DFT results

When SnTiBa2O6 (Fm-3m, No. 225) is calculated with PBE+U, the electron band mass is 0.48 m0.

We ran PBE0@PBE on thortveitite-type In2Ge2O7 and found that its computed E_g is 4.51 eV. As measured, In2Ge2O7 (C2/m) has a band gap of 4.43 eV.

When a (100) film of CoNiCu (about 12 Å thick ({0001} on the underlying hexagonal axes)) is calculated with GGA-PBEsol, the computed E_g is 0.00 eV.

We ran r²SCAN on Zn incorporated on the Co sublattice (site 3 of 3) in NiCo5Fe6 (Pmmm, No. 47) (dopant: Zn, 20%) and found that its density of electronic states g(E) within roughly 0.4 eV on either side of the Fermi level is 0.643 states/eV per atom, its electron spin polarization in an energy window around E_F is -57.29 %, its total magnetic moment per cell is 25.91 Bohr magnetons and its largest on-site spin moment is 3.105 Bohr magnetons.

When BeNi (Pm-3m) is calculated with SevenNet-l3i5 (machine-learned potential), the enthalpy of formation is -0.50 eV/atom.

When a neutral S-on-Mo antisite in WMoS2Se2 (P-6m2) (24-atom cell) is calculated with PBE+D3(BJ), the avg. 1NN radial relaxation around the defect (+ outward, − inward) is 0.041 angstrom and the maximum displacement of a host atom from its unrelaxed position is 0.096 angstrom.

We ran DFT-LDA on CdAsP (I212121, No. 24) and found that its max. Γ phonon freq. (computed cell) is 369.8 1/cm and its mixing energy relative to CdAs2 and CdP2 in the I4122 structure is 21.20 meV atom⁻¹.

When a neutral Ta vacancy (site 1 of 2) in Ta2WMoS8 (Pmm2) (24-atom cell) is calculated with r²SCAN+D3(BJ), the density of electronic states g(E) within roughly 0.4 eV on either side of the Fermi level is 0.427 states/eV per atom.

When a 2D sheet of MoZrSe2Te2 (Pm, No. 6) (1 ML) is calculated with r²SCAN+rVV10, the energy of cleavage is 0.34 J m⁻².

When PbAu2P2 (Cmcm, No. 63) is calculated with GGA-PBE, the V/N is 21.7 Å³/atom. As measured, PbAu2P2 (Cmcm) has a volume of 20.64 Å³/atom (diffraction).

We ran PET-OMAD-S (machine-learned potential) on Nb incorporated on the vanadium sublattice (3-fold site) in V5B2Si (Fmmm, No. 69) (1 in every 20 substituted) and found that its energy of substitution is 0.32 eV.

We ran rVV10 on W4Se5Te3 (Cm) and found that its cell parameter a is 27.95 angstrom, its b lattice parameter is 3.440 angstrom and its lattice constant c is 5.954 angstrom.

We ran GGA-PBE on the (11-20) surface of Hg2SeTe (P3m1) (11.2 Å film) and found that its IP is 5.11 eV.

We ran GGA-PBEsol on a neutral missing Y atom in CeY2H9 (P-3m1, No. 164) (supercell size: 36 atoms) (remark: doubtful) and found that its density of electronic states g(E) within roughly 0.4 eV on either side of the Fermi level is 0.216 states/eV per atom, its electron spin polarization in an energy window around E_F is 33.58 % and its total magnetic moment per cell is 0.564 Bohr magnetons.

We ran r²SCAN+rVV10 on a neutral missing vanadium atom in TaVC2 (R-3m, No. 166) (supercell size: 28 atoms) and found that its density of electronic states g(E) within roughly 0.4 eV on either side of the Fermi level is 0.358 states/eV per atom.

When AgCdAsO4 (Cmcm, No. 63) is calculated with DFT-LDA, the enthalpy of formation is -1.08 eV/atom.